crystal; space group; system; lab value; functional; remark; result
Tl2VCS; P-6m2; no spin; -; LDA; -; "density of states within about 0.4 eV of the Fermi energy 0.593 states/eV per atom; energy relative to the ferromagnetically initialized configuration 0.00 meV per V atom"
Na2FeCdAs2; P-4m2; spins alternating (001) planes; -; PBEsol; -; "density of states within about 0.4 eV of the Fermi energy 0.625 states/eV per atom; highest spin moment of any atom 2.899 μ_B; total energy with respect to the ferromagnetically initialised solution -37.97 meV per Fe atom"
NbW2MoSe8; P3m1, No. 156; -; -; LDA; -; density of states within about 0.4 eV of the Fermi energy 0.218 states/eV per atom
spinel CuCr4FeS8; -; -; ordered moment 3.06 μB (powder, for Fe, neutron diffraction); PBE; -; "density of states within about 0.4 eV of the Fermi energy 0.325 states/eV per atom; spin polarization near the Fermi level 78.26 %; highest spin moment of any atom 3.176 μ_B"
W2SeTe3; Pm; +3% uniaxial strain along [010], other dimensions held; -; r2SCAN+rVV10; -; density of states within about 0.4 eV of the Fermi energy 0.233 states/eV per atom
Ta3Nb5N8; P3m1, No. 156; +1.5% uniaxial strain along [0001], other dimensions held; -; r2SCAN; -; "density of states within about 0.4 eV of the Fermi energy 0.071 states/eV per atom; strain energy 5.907 meV atom⁻¹; uniaxial stress σ (positive in tension) 11.91 GPa"
TiHf2NbO8; Cmm2, No. 35; -; -; LDA; doubtful; "density of states within about 0.4 eV of the Fermi energy 0.352 states/eV per atom; spin polarization near the Fermi level 35.98 %"
TaVNbCN2; Amm2, No. 38; +1.5% biaxial strain in the (010) plane; -; LDA; -; density of states within about 0.4 eV of the Fermi energy 0.307 states/eV per atom